1. ZrInN₂ (space group No. 123): PET-OMAD-S (machine-learned potential) Hill shear modulus 90.72 GPa, isotropic Young's modulus in the Voigt–Reuss–Hill (VRH) scheme 235.2 GPa, highest phonon frequency at q = 0 for the cell used in the calculation 490.0 cm-1, mixing enthalpy with respect to Fm3̄m ZrN and Fm3̄m InN 169.1 meV atom⁻¹, νH 0.297, longitudinal wave velocity of the polycrystalline aggregate 6.330 km/s
2. CoB (space group Pnma): PET-OMAD-S (machine-learned potential) Hill shear modulus 162.9 GPa, isotropic Young's modulus in the Voigt–Reuss–Hill (VRH) scheme 417.6 GPa, νH 0.281, longitudinal wave velocity of the polycrystalline aggregate 8.336 km/s, isotropic aggregate VS 4.597 km/s, elastic Debye temperature θD 778.8 K [experiment: Debye temperature 696 K (calorimetric, low-temperature specific heat)]
3. NbRu₂ (space group No. 139): PET-MAD-S 1.6 (machine-learned potential) Hill shear modulus 47.36 GPa, isotropic Young's modulus in the Voigt–Reuss–Hill (VRH) scheme 133.1 GPa, elastic stiffness constant C11 387.2 GPa, elastic stiffness constant C12 108.6 GPa, elastic stiffness constant C13 193.5 GPa, elastic stiffness constant C33 339.9 GPa
4. LiBePS₄ (space group No. 82): PET-OMat-S (machine-learned potential) Hill shear modulus 20.66 GPa, isotropic Young's modulus in the Voigt–Reuss–Hill (VRH) scheme 52.11 GPa, elastic stiffness constant C11 63.70 GPa, elastic stiffness constant C12 14.59 GPa, elastic stiffness constant C13 30.21 GPa, elastic stiffness constant C33 49.89 GPa
5. ScInN2 (space group R3m), +0.8% biaxial strain in the (0001) plane: DFT (PBEsol) Hill shear modulus 46.58 GPa, isotropic Young's modulus in the Voigt–Reuss–Hill (VRH) scheme 125.4 GPa, elastic stiffness constant C11 223.4 GPa, elastic stiffness constant C12 106.9 GPa, elastic stiffness constant C13 85.76 GPa
6. tetragonal PbTiO₃ (space group No. 99), (001) biaxial strain, ε = +1.6%: DFT (PBEsol) Hill shear modulus 47.65 GPa, isotropic Young's modulus in the Voigt–Reuss–Hill (VRH) scheme 122.3 GPa, elastic stiffness constant C11 239.1 GPa, elastic stiffness constant C12 96.71 GPa, elastic stiffness constant C13 70.99 GPa [experiment: unstrained PbTiO3 (P4mm): Young's modulus 81 GPa (298 K), C11 235 GPa (single crystal, Brillouin scattering), C12 101 GPa (single crystal, Brillouin scattering), C13 99 GPa (single crystal, Brillouin scattering)]
7. rock-salt AlN: PET-OMAD-S (machine-learned potential) Hill shear modulus 222.2 GPa, isotropic Young's modulus in the Voigt–Reuss–Hill (VRH) scheme 515.2 GPa, elastic stiffness constant C11 441.1 GPa, elastic stiffness constant C12 157.6 GPa, elastic stiffness constant C44 300.2 GPa, highest phonon frequency at q = 0 for the cell used in the calculation 724.9 cm-1 [experiment: AlN (P63mc): shear modulus 131 GPa; AlN (hexagonal, P63mc): Young's modulus 330 GPa]
8. scheelite-type SrWO₄: DFT (PBEsol) Hill shear modulus 31.78 GPa, isotropic Young's modulus in the Voigt–Reuss–Hill (VRH) scheme 83.05 GPa, elastic stiffness constant C11 119.9 GPa, elastic stiffness constant C12 64.72 GPa, elastic stiffness constant C13 44.21 GPa
9. ordered Cd₀.₂₅Hg₀.₇₅S (space group No. 215): DFT (PBEsol) Hill shear modulus 16.19 GPa, isotropic Young's modulus in the Voigt–Reuss–Hill (VRH) scheme 44.61 GPa, highest phonon frequency at q = 0 for the cell used in the calculation 278.2 cm-1, mixing enthalpy with respect to F4̄3m HgS and F4̄3m CdS 2.742 meV atom⁻¹, νH 0.378, longitudinal wave velocity of the polycrystalline aggregate 3.455 km/s
10. Ba₂Mg₄Sb₃As (space group No. 8): DFT (PBEsol) Hill shear modulus 27.37 GPa, isotropic Young's modulus in the Voigt–Reuss–Hill (VRH) scheme 67.28 GPa, highest phonon frequency at q = 0 for the cell used in the calculation 270.4 cm-1, mixing enthalpy with respect to P3̄m1 BaMg₂Sb₂ and P3̄m1 BaMg₂As₂ 12.40 meV atom⁻¹, νH 0.229, longitudinal wave velocity of the polycrystalline aggregate 4.184 km/s
11. RbLiS (space group No. 129): PET-OMAD-S (machine-learned potential) Hill shear modulus 17.54 GPa, isotropic Young's modulus in the Voigt–Reuss–Hill (VRH) scheme 43.01 GPa, elastic stiffness constant C11 57.21 GPa, elastic stiffness constant C12 8.94 GPa, elastic stiffness constant C13 16.67 GPa, elastic stiffness constant C33 38.48 GPa
12. SrHBr (space group No. 129): PET-OMAD-S (machine-learned potential) Hill shear modulus 22.21 GPa, isotropic Young's modulus in the Voigt–Reuss–Hill (VRH) scheme 55.22 GPa, elastic stiffness constant C11 69.98 GPa, elastic stiffness constant C12 20.63 GPa, elastic stiffness constant C13 25.97 GPa, elastic stiffness constant C33 43.41 GPa
13. w-BN (space group No. 186): DFT (PBEsol) Hill shear modulus 390.8 GPa, isotropic Young's modulus in the Voigt–Reuss–Hill (VRH) scheme 876.6 GPa, elastic stiffness constant C11 952.2 GPa, elastic stiffness constant C12 139.2 GPa, elastic stiffness constant C13 59.26 GPa [experiment: BN (hexagonal, P63/mmc): Young's modulus 33.9 GPa (ceramic, 296 K, hot-pressed, anisotropic, perpendicular direction); BN (zincblende, F-43m): shear modulus 399 GPa (single crystal, Brillouin scattering)]
14. chalcopyrite Ga₀.₅Al₀.₅As: DFT (PBEsol) Hill shear modulus 41.14 GPa, isotropic Young's modulus in the Voigt–Reuss–Hill (VRH) scheme 103.5 GPa, elastic stiffness constant C11 108.9 GPa, elastic stiffness constant C12 52.32 GPa, elastic stiffness constant C13 52.22 GPa
15. HfAl₃B₈ (space group No. 191): PET-OMAD-S (machine-learned potential) Hill shear modulus 116.9 GPa, isotropic Young's modulus in the Voigt–Reuss–Hill (VRH) scheme 291.6 GPa, elastic stiffness constant C11 495.6 GPa, elastic stiffness constant C12 122.4 GPa, elastic stiffness constant C13 32.83 GPa, elastic stiffness constant C33 393.4 GPa
16. rock-salt PbSe (space group Fm-3m), at 6 GPa: DFT (PBE) Hill shear modulus 32.69 GPa, isotropic Young's modulus in the Voigt–Reuss–Hill (VRH) scheme 85.13 GPa, elastic stiffness constant C11 181.7 GPa, elastic stiffness constant C12 16.80 GPa, elastic stiffness constant C44 15.57 GPa, νH 0.302 [experiment: PbSe (Fm-3m) at ambient pressure: Young's modulus 64.3 GPa (polycrystal, resonant ultrasound spectroscopy), Poisson's ratio 0.29 (300 K, ultrasonic pulse-echo); PbSe (clausthalite, Fm-3m) at ambient pressure: shear modulus 25.9 GPa; PbSe (rock salt, Fm-3m) at ambient pressure: C11 123.7 GPa (298 K), C12 19.7 GPa (77.4 K), C44 16.42 GPa (195.8 K)]
17. cubic Li₃Sb: DFT (PBEsol) Hill shear modulus 27.71 GPa, isotropic Young's modulus in the Voigt–Reuss–Hill (VRH) scheme 65.29 GPa, elastic stiffness constant C11 48.55 GPa, elastic stiffness constant C12 26.42 GPa, elastic stiffness constant C44 50.32 GPa
18. ZrPd2 (space group I4/mmm): PET-OMAD-S (machine-learned potential) Hill shear modulus 41.77 GPa, isotropic Young's modulus in the Voigt–Reuss–Hill (VRH) scheme 114.9 GPa, elastic stiffness constant C11 176.7 GPa, elastic stiffness constant C12 158.2 GPa, elastic stiffness constant C13 115.4 GPa, elastic stiffness constant C33 248.7 GPa
19. LiPt₅ (space group No. 191): PET-OMAD-S (machine-learned potential) Hill shear modulus 84.74 GPa, isotropic Young's modulus in the Voigt–Reuss–Hill (VRH) scheme 221.4 GPa, elastic stiffness constant C11 272.5 GPa, elastic stiffness constant C12 123.5 GPa, elastic stiffness constant C13 134.7 GPa, elastic stiffness constant C33 423.3 GPa
20. HfZrN2 (space group P-6m2): PET-MAD-S 1.6 (machine-learned potential) Hill shear modulus 172.8 GPa, isotropic Young's modulus in the Voigt–Reuss–Hill (VRH) scheme 412.4 GPa, elastic stiffness constant C11 463.9 GPa, elastic stiffness constant C12 87.06 GPa, elastic stiffness constant C13 101.0 GPa, elastic stiffness constant C33 517.4 GPa
21. TaWCo₆ (space group No. 187): PET-OMat-S (machine-learned potential) Hill shear modulus 124.1 GPa, isotropic Young's modulus in the Voigt–Reuss–Hill (VRH) scheme 318.1 GPa, elastic stiffness constant C11 423.4 GPa, elastic stiffness constant C12 173.5 GPa, elastic stiffness constant C13 135.8 GPa, elastic stiffness constant C33 446.3 GPa
22. ordered Sn₀.₇₅Si₀.₂₅O₂ (space group No. 71): rigid-ion Morse (force field) Hill shear modulus 114.5 GPa, isotropic Young's modulus in the Voigt–Reuss–Hill (VRH) scheme 294.0 GPa, highest phonon frequency at q = 0 for the cell used in the calculation 931.8 cm-1, mixing enthalpy with respect to P42/mnm SnO₂ and P42/mnm SiO₂ 75.82 meV atom⁻¹, νH 0.283, longitudinal wave velocity of the polycrystalline aggregate 7.688 km/s
23. NaInO₂ (space group No. 166): DFT (PBEsol) Hill shear modulus 58.72 GPa, isotropic Young's modulus in the Voigt–Reuss–Hill (VRH) scheme 147.2 GPa, elastic stiffness constant C11 222.9 GPa, elastic stiffness constant C12 76.12 GPa, elastic stiffness constant C13 45.08 GPa
24. ordered ZnS₀.₅Se₀.₅ (space group No. 115): DFT (PBEsol) Hill shear modulus 31.32 GPa, isotropic Young's modulus in the Voigt–Reuss–Hill (VRH) scheme 82.10 GPa, elastic stiffness constant C11 122.9 GPa, elastic stiffness constant C12 34.91 GPa, elastic stiffness constant C13 59.44 GPa
25. B3 BeTe: DFT (LDA) Hill shear modulus 43.53 GPa, isotropic Young's modulus in the Voigt–Reuss–Hill (VRH) scheme 106.7 GPa, elastic stiffness constant C11 107.2 GPa, elastic stiffness constant C12 43.32 GPa, elastic stiffness constant C44 53.56 GPa, νH 0.225 [experiment: BeTe (F-43m): C11 89 GPa (film, Raman frequencies of folded acoustic phonons)]
26. BeZnS₂ (space group No. 115): DFT (PBEsol) Hill shear modulus 46.63 GPa, isotropic Young's modulus in the Voigt–Reuss–Hill (VRH) scheme 118.8 GPa, highest phonon frequency at q = 0 for the cell used in the calculation 565.7 cm-1, mixing enthalpy with respect to F4̄3m ZnS and F4̄3m BeS 29.45 meV atom⁻¹, νH 0.274, longitudinal wave velocity of the polycrystalline aggregate 6.573 km/s
27. PbAs₂O₆ (space group No. 162): PET-OMAD-S (machine-learned potential) Hill shear modulus 54.43 GPa, isotropic Young's modulus in the Voigt–Reuss–Hill (VRH) scheme 141.4 GPa, elastic stiffness constant C11 258.1 GPa, elastic stiffness constant C12 110.1 GPa, elastic stiffness constant C13 63.10 GPa, elastic stiffness constant C33 137.5 GPa
28. Ca2AsI (space group R-3m): PET-OMAD-S (machine-learned potential) Hill shear modulus 19.46 GPa, isotropic Young's modulus in the Voigt–Reuss–Hill (VRH) scheme 47.95 GPa, highest phonon frequency at q = 0 for the cell used in the calculation 220.1 cm-1, νH 0.232, longitudinal wave velocity of the polycrystalline aggregate 3.766 km/s, isotropic aggregate VS 2.225 km/s
29. rock-salt CaSe (space group Fm-3m): PET-OMAD-S (machine-learned potential) Hill shear modulus 32.33 GPa, isotropic Young's modulus in the Voigt–Reuss–Hill (VRH) scheme 79.14 GPa, elastic stiffness constant C11 111.3 GPa, elastic stiffness constant C12 16.00 GPa, elastic stiffness constant C44 24.83 GPa, νH 0.224
30. zinc-blende ZnSe: DFT (PBEsol) Hill shear modulus 28.82 GPa, isotropic Young's modulus in the Voigt–Reuss–Hill (VRH) scheme 75.37 GPa, elastic stiffness constant C11 89.30 GPa, elastic stiffness constant C12 53.43 GPa, elastic stiffness constant C44 39.59 GPa [experiment: shear modulus 28.9 GPa (polycrystal, ultrasonic pulse-echo overlap), Young's modulus 70 GPa (polycrystal, CVD), C11 81 GPa (298 K), C12 50.6 GPa (zinc blende), C44 39.84 GPa (cubic, single crystal, 300 K, ultrasonic)]
31. cubic Rb₂Te: DFT (PBEsol) Hill shear modulus 5.68 GPa, isotropic Young's modulus in the Voigt–Reuss–Hill (VRH) scheme 14.84 GPa, elastic stiffness constant C11 21.09 GPa, elastic stiffness constant C12 8.62 GPa, elastic stiffness constant C44 5.34 GPa
32. SrTl (space group No. 221): PET-OMAD-S (machine-learned potential) Hill shear modulus 10.96 GPa, isotropic Young's modulus in the Voigt–Reuss–Hill (VRH) scheme 28.96 GPa, elastic stiffness constant C11 31.26 GPa, elastic stiffness constant C12 24.80 GPa, elastic stiffness constant C44 23.24 GPa, νH 0.321